Calculated properties

PBEsol run on hexagonal yttrium aluminum silicide YAlSi in No. 189 finished: volume = 19.0 Å³/atom; vs experiment: YAlSi (Cmcm): volume 19.57 Å³/atom (diffraction)